{"compound": "La2Rh4ZnGa3", "space_group": "No. 115", "system": "neutral Ga vacancy (5-fold site), 30-atom cell", "method": "rev-vdW-DF2", "density of states within about 0.4 eV of the Fermi level [states/eV per atom]": 0.492}
{"compound": "orthorhombic EuCoO3", "system": "(100) facet, 10.6 Å film", "method": "HSE06", "remark": "doubtful", "electron affinity [eV]": 4.75}
{"compound": "Ta2NbAsP2", "system": "slab model of the (010) surface, about 15 Å thick ({10-10} on the underlying hexagonal axes)", "method": "HSE06", "density of states within about 0.2 eV of the Fermi level [states/eV per atom]": 0.191}
{"compound": "WRh2", "space_group": "No. 141", "system": "(001) facet, 5.7 Å film", "method": "r2SCAN+SOC", "surface energy [J/m2]": 3.50}
{"compound": "Pb4Cd2S3Se3", "space_group": "No. 12", "system": "(010) facet, 12.4 Å film", "method": "r2SCAN+rVV10+SOC", "remark": "doubtful: it includes the strain energy of another functional's geometry", "surface energy [J/m2]": 0.45}
{"compound": "Ga4AlSb5", "space_group": "No. 119", "method": "PBEsol", "elastic Debye temperature [K]": 260.9}
{"compound": "SiBiTe3", "space_group": "No. 162", "method": "rVV10", "volume [Å³/atom]": 34.5}
{"compound": "Sc7Te", "space_group": "No. 63", "system": "Br-on-Te substitution, 1 in 4", "method": "r2SCAN+rVV10", "density of states within about 0.4 eV of the Fermi level [states/eV per atom]": 1.173}
{"compound": "MgLaSn", "space_group": "P4/nmm", "system": "neutral C interstitial, 24-atom cell", "method": "PBEsol", "density of states within about 0.4 eV of the Fermi level [states/eV per atom]": 0.618}
{"compound": "W2RuNi2Si4", "space_group": "No. 156", "method": "HISS", "density of states within about 0.2 eV of the Fermi level [states/eV per atom]": 0.302}
{"compound": "Zr6BI12", "space_group": "No. 148", "system": "neutral native B interstitial, 38-atom cell, from the pure elements", "method": "HSE06", "remark": "doubtful: it includes the strain energy of another functional's geometry", "formation energy [eV]": 1.30}
{"compound": "Y3Ir2NiAl3", "space_group": "No. 189", "system": "(10-10) facet, 6.0 Å film", "method": "HSEsol", "theoretical band gap [eV]": 0.00}
{"compound": "MgLa3Zn4", "space_group": "No. 166", "system": "(10-10) facet, 7.3 Å film", "method": "PBEsol", "work function [eV]": 3.14}
{"compound": "Ba2Y2Bi2S", "space_group": "No. 139", "system": "(100) facet, 12.9 Å film", "method": "HSE06", "theoretical band gap [eV]": 0.00}
{"compound": "corundum-type titanium sesquioxide", "space_group": "No. 167", "experiment": "volume 10.53 Å³/atom (diffraction)", "method": "HSE06", "volume [Å³/atom]": 10.3}
{"compound": "Ba3NbFe2O9", "space_group": "No. 164", "system": "neutral Ba vacancy (site 1 of 2), 30-atom cell", "method": "LDA", "remark": "doubtful: the average over energy may be far from the value at the Fermi level itself, and can even change the other way", "density of states within about 0.4 eV of the Fermi level [states/eV per atom]": 0.281, "spin polarisation near the Fermi level [%]": -11.63}
{"compound": "CsLaIn2Br6", "space_group": "No. 146", "method": "PBEsol", "theoretical widest gap near the Fermi level [eV]": 2.469, "theoretical gap between filled and empty levels [eV]": 2.469}
{"compound": "Sr2CrO3", "space_group": "No. 71", "method": "TM", "magnetic moment [μB/atom]": 0.53}
{"compound": "ZrTiPd2Cu2In2", "space_group": "No. 115", "system": "Pb-on-In substitution (14-fold site), 1 in 8", "method": "OFR2", "density of states within about 0.4 eV of the Fermi level [states/eV per atom]": 0.422}
{"compound": "GaBAs2", "space_group": "P3m1", "system": "(11-20) surface, 14.6 Å film", "method": "HSE06", "surface energy [J/m2]": 0.32}
{"compound": "Ti2In", "space_group": "No. 63", "method": "PBEsol", "formation energy [eV/atom]": -0.18}
{"compound": "YB2C2", "space_group": "No. 127", "system": "neutral native B interstitial, 40-atom cell, from the pure elements", "method": "SevenNet-0 (machine-learned potential)", "formation energy [eV]": 2.07}
{"compound": "Ba8Ir4Cu3Au", "space_group": "No. 160", "method": "PBEsol", "density of states within about 0.4 eV of the Fermi level [states/eV per atom]": 0.667, "energy of mixing from Ba2IrCu and Ba2IrAu in the R3m structure [meV/atom]": 0.971}
{"compound": "MoFePtNi", "space_group": "No. 119", "system": "(100) facet, 5.4 Å film", "method": "EAM (force field)", "surface energy [J/m2]": 2.22}